Computed values

β-LiPb (space group Pm-3m) / PET-OMat-S (machine-learned potential) / Hill shear modulus 18.70 GPa / VRH Young's modulus 47.27 GPa / C11 65.32 GPa / C12 17.37 GPa / C44 15.82 GPa / Poisson's ratio (Voigt–Reuss–Hill average) 0.264
ZrTi2PdSi4 (zirconium titanium palladium silicide) (space group Pm) / PET-OMat-S (machine-learned potential) / Hill shear modulus 52.99 GPa / VRH Young's modulus 140.5 GPa
fcc Pd / CHGNet 0.3.0 (machine-learned potential) / Hill shear modulus 30.65 GPa / VRH Young's modulus 86.48 GPa / C11 183.1 GPa / C12 150.3 GPa / C44 46.64 GPa / Poisson's ratio (Voigt–Reuss–Hill average) 0.411 [experiment: shear modulus = 44 GPa (fcc), Young's modulus = 112 GPa (in tension), C11 = 234.1 GPa (0 K, low-temperature limit), C12 = 177.1 GPa (single crystal, 293 K, ultrasonic), C44 = 71.37 GPa (single crystal, 293 K, ultrasonic), Poisson's ratio = 0.39 (fcc, 298 K, annealed)]
Au (space group Fm-3m) / EAM (force field) / Hill shear modulus 27.53 GPa / VRH Young's modulus 78.30 GPa / C11 186.5 GPa / C12 157.5 GPa / C44 42.21 GPa / Poisson's ratio (Voigt–Reuss–Hill average) 0.422 [experiment: shear modulus = 28 GPa (fcc, 293 K), Young's modulus = 74.5 GPa (fcc), C11 = 186 GPa (fcc, single crystal, 298 K), C12 = 163.8 GPa (fcc, single crystal, 298 K), C44 = 42 GPa (fcc), Poisson's ratio = 0.44 (annealed)]
Al3PAs2 (space group Imm2) / PET-OMat-S (machine-learned potential) / Hill shear modulus 41.38 GPa / VRH Young's modulus 104.1 GPa / Poisson's ratio (Voigt–Reuss–Hill average) 0.258 / HV (empirical estimate) 6.249 GPa / longitudinal wave speed cL in a polycrystal 6.293 km s⁻¹ / shear sound speed (polycrystalline) 3.593 km s⁻¹
TiZr2NbN4 (titanium zirconium niobium nitride) (space group Cmmm) / PET-MAD-S 1.6 (machine-learned potential) / Hill shear modulus 123.9 GPa / VRH Young's modulus 315.7 GPa
TiAlN2 (titanium aluminum nitride) (space group P3m1) / MACE-MPA-0 (machine-learned potential) / Hill shear modulus 70.16 GPa / VRH Young's modulus 185.9 GPa / C11 309.2 GPa / C12 126.0 GPa / C13 141.6 GPa / C33 195.5 GPa [experiment: Ti0.5Al0.5N (alloy): Young's modulus = 450 GPa (film, approximate, sputtered coating, residual stress -1.5 GPa)]
Ga2InPSb2 (space group I-4m2) / r2SCAN meta-GGA / Hill shear modulus 32.61 GPa / VRH Young's modulus 82.43 GPa / C11 108.1 GPa / C12 22.76 GPa / C13 42.68 GPa